Formula; Symmetry; System; Functional; Remark; Result; observed
calcite-type cobalt carbonate; -; uniaxial strain ∥ [0001]: +1.5%; DFT-PBE; without LO-TO splitting; highest Γ-point phonon frequency 1335 cm⁻¹; -
TaO2Br; P42/mmc; at 4.5 GPa; DFT-PBE; -; mean atomic volume 20.4 Å³ per atom; -
PdSe2; Pa-3; -; TPSS; -; density of electronic states g(E) within roughly 0.4 eV on either side of the Fermi level 0.586 states/eV per atom; -
ZnSiCl6; P-3; -; DFT (r2SCAN); -; "mass density 2.764 g/cm3; nearest-neighbor distance averaged over all atoms 2.247 Å; unit-cell parameter a 6.088 Å; unit cell dimension c 17.19 Å"; -
BiSbTe3; -; isolated sheet, -1.5% equibiaxial in-plane strain; PET-OMAD-S+D3(BJ) (machine-learned potential); -; lowest optical phonon frequency at Γ (imaginary shown as negative) 42.19 cm⁻¹; -
HfTi2Cr2N5; R3m; -; DFT-PBEsol; doubtful: it includes the strain energy of another functional's geometry; formation energy -1.58 eV/atom; -
Ru2CoPtSi8; P4mm; -; MACE-MPA-0 (machine-learned potential); -; mean atomic volume 14.8 Å³ per atom; -
rutile-type zirconium dioxide; -; (100) biaxial strain, ε∥ = +2.4%, ε⊥ = 0; HSE06@PBE; -; calculated minimum direct energy gap 5.372 eV; unstrained ZrO2 (monoclinic, P21/c): smallest direct gap = 5.3 eV (electron energy loss spectroscopy)
boron nitride (BN); Fmm2; (010) biaxial strain, ε∥ = +2.4%, ε⊥ = 0; GFN1-xTB (tight binding); -; lowest optical phonon frequency at Γ (imaginary shown as negative) 655.3 cm⁻¹; -
GaAlIn4PAs5; Cm; -; DFT-PBEsol; -; "unit-cell parameter a 18.25 Å; unit-cell parameter b 4.180 Å; unit cell dimension c 8.343 Å; mass density 5.153 g/cm3; nearest-neighbor distance averaged over all atoms 2.524 Å; angle between the a and c axes of the conventional cell 103.2 deg"; -
SnSi11; Cm; uniaxial strain ∥ [001]: -1.5%; GFN1-xTB (tight binding); -; average electron effective mass 0.40 m0; -
10H-zinc sulphide; -; biaxial ε∥ = -0.8%, (10-10) plane; HSE06@PBE; -; calculated minimum direct energy gap 3.442 eV; unstrained ZnS (sphalerite, F-43m): band gap = 3.7 eV (0 K)
Al6NiRh2Ru3; Immm; shear strain of +4.5% between the [001] and [100] directions; DFT-PBE; -; "nearest-neighbor distance averaged over all atoms 2.566 Å; min. Rh–1NN distance 2.576 Å; maximum distance from Rh to its first-shell neighbors 2.590 Å"; -
WTaN2; Pmm2; -; DFT (r2SCAN); -; lowest optical phonon frequency at Γ (imaginary shown as negative) 142.3 cm⁻¹; -
CoNi2Si6; Immm; -; DFT (r2SCAN); -; maximum distance from Ni to its first-shell neighbors 2.327 Å; -
GaY2BBi4; P3m1; -; PET-OMat-S (machine-learned potential); -; formation energy 0.22 eV/atom; -
24R-silicon carbide; -; biaxial ε∥ = -3%, (0001) plane; DFT-PBEsol; -; ε⊥ (normal to the (0001) plane) 0.678 %; -
HfTiSe4; P21/m; P21/m order with 25% unlike pairs; SevenNet-0 (machine-learned potential); -; formation energy -1.13 eV/atom; -
Ti4CN3; Pmmm; at 3 GPa; DFT-PBEsol; -; density of electronic states g(E) within roughly 0.4 eV on either side of the Fermi level 0.353 states/eV per atom; -
HgCd4S5; Cm; -; vdW-DF-C09; -; calculated band gap 0.82 eV; -
CsAuBr2Cl; Cm; +2% biaxial strain in the (100) plane, other dimensions held; DFT-PBEsol; -; "direction-averaged hole mass mh (harmonic mean) 0.159 m0; strain energy 2.644 meV/atom; average in-plane normal stress (+ tensile, − compressive) 0.716 GPa"; -
SnSi7; P-43m; -; hybrid DFT (HSE06); -; calculated minimum direct energy gap 0.873 eV; -
AlYN2; C2/m; -; r2SCAN+SOC; -; calculated band gap 0.90 eV; -
Pb2CGe; P3m1; -; DFT-PBEsol; -; "mass density 8.492 g/cm3; nearest-neighbor distance averaged over all atoms 2.438 Å; unit-cell parameter a 4.042 Å; unit cell dimension c 13.79 Å; average first-shell bond length around the Pb site 2.477 Å"; -